In experiments on FeNaCs2Cl6 (Fm-3m), the highest zone-centre phonon is 299.7 cm⁻¹ (single crystal, 110 K, polarised Raman scattering). When elpasolite FeNaCs₂Cl₆ is calculated with optB88-vdW (remark: without LO-TO splitting), the ω_max(Γ) is 281 cm^-1.

We ran vdW-DF-cx on Al₁₄Ca₁₂O₃₃ (I4̄) (remark: without LO-TO splitting) and found that its ω_max(Γ) is 913 cm^-1.

We ran r2SCAN+D3 on sulvanite (VCu₃S₄) (remark: without LO-TO splitting) and found that its ω_max(Γ) is 453 cm^-1.

We ran BEEF-vdW on 1T-ZrSe2 (P-3m1) (remark: without LO-TO splitting) and found that its ω_max(Γ) is 239 cm^-1.

We ran BEEF-vdW on IrNa₂O₃ (C2/m) (remark: without LO-TO splitting) and found that its ω_max(Γ) is 524 cm^-1.

In experiments on Cu3BiS3 (P212121), the highest zone-centre phonon is 331 cm⁻¹ (film, Raman). We ran PBE0 on wittichenite (Cu₃BiS₃) (remark: without LO-TO splitting) and found that its ω_max(Γ) is 342 cm^-1.

In the lab, TiO2 (I41/amd) shows a highest zone-centre phonon of 639 cm⁻¹ (anatase, powder, Raman). We ran vdW-DF2 on anatase TiO₂ (remark: without LO-TO splitting) and found that its ω_max(Γ) is 594 cm^-1.

We ran r2SCAN on pyrochlore Zr₂Nd₂O₇ (remark: without LO-TO splitting) and found that its ω_max(Γ) is 752 cm^-1.

We ran RPBE on CuBa₂TeO₆ (C2/m) (remark: it relaxed far from the starting structure; without LO-TO splitting) and found that its ω_max(Γ) is 617 cm^-1.

When olivine-type NiLiPO₄ is calculated with r2SCAN+rVV10 (remark: without LO-TO splitting), the ω_max(Γ) is 1135 cm^-1.

When TaKO3 (Pm-3m) is measured, the highest zone-centre phonon is 543 cm⁻¹ (powder, 300 K, infrared reflectivity). We ran HSE06 on TaKO₃ (Pm3̄m) (remark: without LO-TO splitting) and found that its ω_max(Γ) is 528 cm^-1.

Experiment gives HoPO4 (I41/amd) a highest zone-centre phonon of 1057 cm⁻¹ (Raman). We ran r2SCAN, harmonic on xenotime HoPO₄ (remark: without LO-TO splitting) and found that its ω_max(Γ) is 1063 cm^-1.

We ran SCAN on fluorite-type SrCl2 (Fm-3m) (remark: without LO-TO splitting) and found that its ω_max(Γ) is 191 cm^-1.

Experiment gives SnZrS3 (Pnma) a highest zone-centre phonon of 331.5 cm⁻¹ (single crystal, 5 K, Raman). When SnZrS₃ (Pnma) is calculated with vdW-DF3-opt2 (remark: without LO-TO splitting), the ω_max(Γ) is 329 cm^-1.

When NaCl-type InTe is calculated with r2SCAN+D4 (remark: without LO-TO splitting), the ω_max(Γ) is 86 cm^-1.

Experimentally, TiSrO3 (Pm-3m) has a highest zone-centre phonon of 546 cm⁻¹ (cubic perovskite, earlier experimental reports). When cubic TiSrO₃ (Pm3̄m) is calculated with PBE+D3 (remark: without LO-TO splitting), the ω_max(Γ) is 529 cm^-1.

Experimentally, BaF2 (Fm-3m) has a highest zone-centre phonon of 240.9 cm⁻¹ (fluorite, single crystal, 300 K, Raman spectroscopy). We ran r2SCANh on cubic BaF2 (Fm-3m) (remark: without LO-TO splitting) and found that its ω_max(Γ) is 244 cm^-1.

When RbClO₃ (R3m) is calculated with revPBE+D3 (remark: without LO-TO splitting), the ω_max(Γ) is 896 cm^-1.

We ran B3LYP on Ti2AlC MAX phase (P63/mmc) (remark: without LO-TO splitting) and found that its ω_max(Γ) is 634 cm^-1.

When 211 MAX phase AlNb₂C is calculated with HSEsol (remark: without LO-TO splitting), the ω_max(Γ) is 678 cm^-1.

As measured, Al5Y3O12 (Ia-3d) has a highest zone-centre phonon of 857 cm⁻¹ (garnet, powder, 300 K, Raman spectroscopy). We ran r2SCAN on YAG (Al₅Y₃O₁₂) (Ia3̄d) (remark: without LO-TO splitting) and found that its ω_max(Γ) is 867 cm^-1.

When ZrS3 (P21/m) is measured, the highest zone-centre phonon is 530 cm⁻¹ (298 K, Ag mode, Raman). When ZrS₃ (P2₁/m) is calculated with rVV10 (remark: without LO-TO splitting), the ω_max(Γ) is 498 cm^-1.

In experiments on GdFeO3 (Pnma), the highest zone-centre phonon is 640.5 cm⁻¹ (powder, 80 K, Raman). We ran optB86b-vdW on GdFeO3 (Pnma) (remark: without LO-TO splitting) and found that its ω_max(Γ) is 559 cm^-1.

We ran LAK on Cs2SO4 (Pnma) (remark: without LO-TO splitting) and found that its ω_max(Γ) is 1132 cm^-1.

Experiment gives Mn2ZnO4 (I41/amd) a highest zone-centre phonon of 679 cm⁻¹ (tetragonal spinel, ceramic, 300 K, micro-Raman scattering). We ran r2SCANh on Mn₂ZnO₄ (I4₁/amd) (remark: without LO-TO splitting) and found that its ω_max(Γ) is 693 cm^-1.

Measurements on MnTbO3 (Pnma) find a highest zone-centre phonon of 644.4 cm⁻¹ (orthorhombic perovskite, single crystal, 300 K, far-infrared reflectivity). When perovskite MnTbO₃ is calculated with PBEsol, harmonic, on the crystal relaxed again in that (remark: without LO-TO splitting), the ω_max(Γ) is 539 cm^-1.

In the lab, AuAgTe4 (P2/c) shows a highest zone-centre phonon of 158 cm⁻¹ (300 K, polarized Raman). We ran revPBE+D3 on sylvanite AuAgTe₄ (remark: without LO-TO splitting) and found that its ω_max(Γ) is 172 cm^-1.

In the lab, GaCuO2 (R-3m) shows a highest zone-centre phonon of 729 cm⁻¹ (rhombohedral delafossite, Raman spectroscopy). We ran BEEF-vdW on delafossite GaCuO₂ (R3̄m) (remark: without LO-TO splitting) and found that its ω_max(Γ) is 664 cm^-1.

In experiments on MnBaO3 (P63mc), the highest zone-centre phonon is 663 cm⁻¹ (polycrystal, 300 K, infrared reflectivity). We ran BEEF-vdW on MnBaO₃ (P6₃mc) (remark: without LO-TO splitting) and found that its ω_max(Γ) is 634 cm^-1.

Measurements on TiS3 (P21/m) find a highest zone-centre phonon of 556 cm⁻¹ (monoclinic, 300 K, Raman spectroscopy). We ran r2SCAN+rVV10 on TiS3 (P21/m) (remark: without LO-TO splitting) and found that its ω_max(Γ) is 569 cm^-1.

Experiment gives TbPO4 (I41/amd) a highest zone-centre phonon of 1049 cm⁻¹ (zircon, single crystal, 298 K, highest Raman-active mode, B1g internal; 11 of 12 expected Raman modes observed, polarized Raman). When zircon-type TbPO₄ is calculated with rev-vdW-DF2 (remark: without LO-TO splitting), the ω_max(Γ) is 1021 cm^-1.

Experimentally, AlP (F-43m) has a zone-centre TO phonon of 54.6 meV (300 K). We ran rev-vdW-DF2 on zinc-blende AlP (F-43m) (remark: without LO-TO splitting) and found that its ω_max(Γ) is 431 cm^-1.